Simulation summary

GGA-PBEsol gives ZnSiN2 (I-42d) (+1.2% biaxial strain in the (001) plane) a lowest optical phonon at the zone centre (negative if imaginary) of 178.3 cm⁻¹, a mean electronic relative permittivity of 5.253, a mean lattice thermal conductivity at 300 K of 47.05 W/(m K), a lattice thermal conductivity across the c axis at 300 K of 46.09 W/(m K), a lattice thermal conductivity along the c axis at 300 K of 48.97 W/(m K) and a mean lattice thermal conductivity at 300 K with a single isotope of each element of 49.16 W/(m K). GGA-PBEsol gives MgHg2S3 (Imm2) (remark: without LO-TO splitting) a top optical phonon of 344 cm⁻¹. HSE gives tetragonal HgLi$_2$Br$_4$ (I$\bar{4}$2m) (at a pressure of 0.5 GPa) a calculated smallest direct gap of 3.578 eV. r²SCAN predicts that monoclinic SnKH (P2$_1$/m) has a hole mass (harmonic mean over directions) of 0.486 m_e. PBEsol+SOC predicts that tetragonal Ag$_4$Ti$_3$ (I4/mmm) has a net moment of 0.09 μB per atom. rSCAN gives tetragonal Zn$_6$ZrMg (P4/mmm) a density of states within about 0.2 eV of the Fermi level of 0.520 states/eV per atom. vdW-DF2 predicts that tetragonal Al$_4$GaN$_2$As$_3$ (I$\bar{4}$m2) has a calculated band gap of 0.00 eV. rev-vdW-DF2 gives HfV4 (C2/m) a volume of 15.0 Å³ per atom. r²SCAN gives tetragonal NiFe$_3$Hf$_8$ (P422) a lowest optical phonon at the zone centre (negative if imaginary) of 70.20 cm⁻¹. LDA predicts that CsCl-type CdSr (remark: without LO-TO splitting) has a top optical phonon of 112 cm⁻¹. r²SCAN predicts that In3GaAs3Sb (Pm) (-0.75% uniaxial strain along [001]) has a lattice constant a of 7.491 Å, a lattice constant b of 4.328 Å, a lattice constant c of 7.459 Å, a density of 5.528 g/cm³, a mean distance to the nearest neighbour of 2.585 Å and a shortest distance from Sb to its first shell of neighbours of 2.633 Å. r²SCAN predicts that monoclinic HfAg$_2$Sr$_2$Se$_5$ (C2/m) has a bulk modulus of 58 GPa. In experiments on unstrained Li2O (Fm-3m), the static permittivity is 8.1 (single crystal, 298 K). GGA-PBEsol predicts that tetragonal lithia (Li$_2$O) (P4$_2$/mnm) (under biaxial strain of -3.6% in the (110) plane) has a static permittivity of 7.3. r²SCAN gives tetragonal lead bismuth oxybromide (PbBiO$_2$Br) (I4mm) (remark: without LO-TO splitting) a top optical phonon of 429 cm⁻¹. GGA-PBEsol predicts that orthorhombic ZnSrC$_2$N$_4$ (Cmcm) has a mean electronic relative permittivity of 3.647 and a long-wavelength refractive index (mean over directions) of 1.910. HISS+SOC predicts that orthorhombic ordered Hf$_{0.5}$Ti$_{0.5}$Ge$_2$ (Amm2) (under biaxial strain of +1.2% in the (001) plane) has a calculated band gap of 0.00 eV. TPSS predicts that RhZnSn (F-43m) has a density of states within about 0.2 eV of the Fermi level of 0.499 states/eV per atom and a mean Fermi velocity of 8.469 10⁵ m/s. CAM-B3LYP predicts that orthorhombic NaLaPbSeTe$_2$ (Cmcm) has a calculated band gap of 4.23 eV. When SrSn4 (Cmcm) is measured, the volume is 28.32 Å³/atom (293 K, diffraction). r²SCAN predicts that SrSn4 (I4/mmm) has a volume of 31.6 Å³ per atom. MS2 predicts that trigonal GaB$_2$NP$_2$ (P3m1) has a mean electron mass of 0.25 electron masses. GGA-PBEsol predicts that cubic GaCuPdMg (F$\bar{4}$3m) has an elastic constant C44 of 67.71 GPa and a Poisson's ratio (Hill average) of 0.369. WC predicts that trigonal MoSi$_5$C$_6$ (P3m1) has a calculated band gap of 0.00 eV. PET-OMAD-S (machine-learned potential) gives monoclinic SbInSe$_2$ (Cm) a volume of 26.6 Å³ per atom. r²SCAN gives trigonal Al$_2$InN$_3$ (P$\bar{3}$m1) (+2% uniaxial deformation along [1$\bar{1}$00]) an energy relative to the unstrained cell of 4.322 meV/atom and a uniaxial stress, positive in tension of 7.112 GPa.